DFT results

Y2CuGe in Amm2 by r2SCAN-L => D(E) averaged from about 0.2 eV below to about 0.2 eV above EF 0.709 states/eV per atom, average Fermi velocity 2.440 10⁵ m/s
NbRuRhCu in Pmmm, fixed NbRuNiCu cell by SCAN => D(E) averaged from about 0.2 eV below to about 0.2 eV above EF 0.842 states/eV per atom, average Fermi velocity 2.940 10⁵ m/s
HfNbInC in P-3m1 by HISS => D(E) averaged from about 0.2 eV below to about 0.2 eV above EF 0.187 states/eV per atom
VWRhPt in Pmmm by PBEsol => D(E) averaged from about 0.2 eV below to about 0.2 eV above EF 0.542 states/eV per atom, average Fermi velocity 5.853 10⁵ m/s, isotropic shear modulus μ (Hill approximation) 165.3 GPa, modulus of elasticity (Hill average) 418.6 GPa, Poisson's ratio (Voigt–Reuss–Hill average) 0.266, longitudinal wave speed cL in a polycrystal 5.745 km/s
HfW2AlN4 in P3m1, fixed NbW2AlN4 cell by mBEEF => D(E) averaged from about 0.2 eV below to about 0.2 eV above EF 0.536 states/eV per atom
Zr3S3Se2Te in Cm, biaxially strained by -1.5% in the (001) plane by OFR2 => D(E) averaged from about 0.2 eV below to about 0.2 eV above EF 0.112 states/eV per atom
BaZrPt in P4/nmm by mBEEF => D(E) averaged from about 0.2 eV below to about 0.2 eV above EF 0.949 states/eV per atom
VMo2CrO6 in R3, external pressure of 2 GPa by HSE06 => D(E) averaged from about 0.2 eV below to about 0.2 eV above EF 0.277 states/eV per atom
V5Mo in P-3m1, +2.4% biaxial strain parallel to (0001), zero out-of-plane strain by OFR2 => D(E) averaged from about 0.2 eV below to about 0.2 eV above EF 1.508 states/eV per atom, total energy per atom referenced to zero strain 19.64 meV/atom, mean in-plane normal stress in the tension-positive convention 9.394 GPa
infinite-layer SrCuO2 in P4/mmm by r2SCAN => D(E) averaged from about 0.2 eV below to about 0.2 eV above EF 0.174 states/eV per atom, average Fermi velocity 6.911 10⁵ m/s, orientationally averaged unscreened plasma frequency 4.129 eV, ħω_p,ab 5.050 eV, ωp ∥ c 0.397 eV, ⟨ρλ⟩ (orientational average) 20.47 10⁻¹⁶ Ω m²
Nb2MoRu4Cu in P4/mmm by PBEsol => D(E) averaged from about 0.2 eV below to about 0.2 eV above EF 0.622 states/eV per atom, isotropic shear modulus μ (Hill approximation) 67.47 GPa, modulus of elasticity (Hill average) 186.5 GPa, elastic stiffness coefficient c11 400.4 GPa, elastic stiffness coefficient c12 141.8 GPa, elastic stiffness coefficient c13 244.6 GPa
FeIr2Rh in I-4m2, external pressure of 4 GPa by PBEsol+SOC => D(E) averaged from about 0.2 eV below to about 0.2 eV above EF 1.065 states/eV per atom, highest spin magnetic moment among all atomic sites 2.577 μ_B, largest orbital moment magnitude on any atom 0.101 μ_B
α-AuTi3 in Pm-3m by LDA => D(E) averaged from about 0.2 eV below to about 0.2 eV above EF 1.657 states/eV per atom, average Fermi velocity 1.840 10⁵ m/s
Ni2CuGa in I-4m2 by HSE06 => D(E) averaged from about 0.2 eV below to about 0.2 eV above EF 0.338 states/eV per atom, average Fermi velocity 7.773 10⁵ m/s
CaNiAlSi2 in I-4m2 by PBEsol => D(E) averaged from about 0.2 eV below to about 0.2 eV above EF 0.243 states/eV per atom, isotropic shear modulus μ (Hill approximation) 65.00 GPa, modulus of elasticity (Hill average) 160.8 GPa, elastic stiffness coefficient c11 173.8 GPa, elastic stiffness coefficient c12 51.36 GPa, elastic stiffness coefficient c13 62.69 GPa
PtPdAgSb in F-43m by HISS+SOC => D(E) averaged from about 0.2 eV below to about 0.2 eV above EF 0.389 states/eV per atom, average Fermi velocity 8.286 10⁵ m/s
Sc2RuZn2 in I4/mmm by r2SCAN (remark: doubtful) => D(E) averaged from about 0.2 eV below to about 0.2 eV above EF 0.279 states/eV per atom
SnCN2 in P63/mmc by r2SCAN => D(E) averaged from about 0.2 eV below to about 0.2 eV above EF 0.041 states/eV per atom
CuSc2O in R3m, +1.5% biaxial strain in the (0001) plane by PBEsol => D(E) averaged from about 0.2 eV below to about 0.2 eV above EF 0.761 states/eV per atom, average Fermi velocity 2.349 10⁵ m/s, total energy per atom referenced to zero strain 3.630 meV/atom, mean in-plane normal stress in the tension-positive convention 2.728 GPa
Sr2Co2GaGe in P4mm, fixed Sr2Ir2GaGe cell by HSE06 (remark: doubtful: the cells may be in different spin or electronic states, so their differences needn't come from the stated change) => D(E) averaged from about 0.2 eV below to about 0.2 eV above EF 0.500 states/eV per atom
Sr4TeSI2 in P2/m by PBEsol => D(E) averaged from about 0.2 eV below to about 0.2 eV above EF 0.472 states/eV per atom, isotropic shear modulus μ (Hill approximation) 18.24 GPa, modulus of elasticity (Hill average) 45.72 GPa, Poisson's ratio (Voigt–Reuss–Hill average) 0.253, longitudinal wave speed cL in a polycrystal 3.393 km/s, transverse elastic wave velocity in the polycrystal 1.950 km/s
TaPdCu in P-6m2, fixed TaNiCu cell by r2SCAN => D(E) averaged from about 0.2 eV below to about 0.2 eV above EF 0.560 states/eV per atom, average Fermi velocity 5.466 10⁵ m/s, orientationally averaged unscreened plasma frequency 6.601 eV, ħω_p,ab 6.020 eV, ωp ∥ c 7.631 eV, ⟨ρλ⟩ (orientational average) 7.476 10⁻¹⁶ Ω m²
AgPdSn in R-3m by BEEF-vdW => D(E) averaged from about 0.2 eV below to about 0.2 eV above EF 0.386 states/eV per atom
MgP3 in R-3m, fixed AlP3 cell by PBEsol => D(E) averaged from about 0.2 eV below to about 0.2 eV above EF 0.481 states/eV per atom
Au2HgSnTeSe3 in Cm by HLE17 => D(E) averaged from about 0.2 eV below to about 0.2 eV above EF 0.070 states/eV per atom
Zr3CoZn2 in P4/mmm by HSE06 (remark: not the ground state; doubtful) => D(E) averaged from about 0.2 eV below to about 0.2 eV above EF 0.341 states/eV per atom
Ti2MoSn in P4/mmm by LDA => D(E) averaged from about 0.2 eV below to about 0.2 eV above EF 0.629 states/eV per atom, average Fermi velocity 3.062 10⁵ m/s
TaIrCu4 in F-43m by HSE06 => D(E) averaged from about 0.2 eV below to about 0.2 eV above EF 0.076 states/eV per atom
Mn4STe3 in R3m, fixed Zn4STe3 cell by GAM => D(E) averaged from about 0.2 eV below to about 0.2 eV above EF 0.319 states/eV per atom, spin polarisation in the vicinity of the Fermi level -69.92 %, highest spin magnetic moment among all atomic sites 4.464 μ_B
MgCeSn in I4/mmm, biaxially strained by +1% in the (100) plane by PBEsol => D(E) averaged from about 0.2 eV below to about 0.2 eV above EF 2.863 states/eV per atom, spin polarisation in the vicinity of the Fermi level 76.53 %, highest spin magnetic moment among all atomic sites 0.770 μ_B, total energy per atom referenced to zero strain 1.674 meV/atom, mean in-plane normal stress in the tension-positive convention 0.979 GPa; vs expt.: unstrained MgCeSn (Pnma): ordered moment 1.45 μB (for Ce, 2 K, neutron powder diffraction)
Cd4SnS5 in I4/mmm, on the lattice of Pb4SnS5 by r2SCAN => D(E) averaged from about 0.2 eV below to about 0.2 eV above EF 0.074 states/eV per atom
LaAu2AgZn2 in P-3m1, fixed SrAu2AgZn2 cell by HSEsol => D(E) averaged from about 0.2 eV below to about 0.2 eV above EF 0.515 states/eV per atom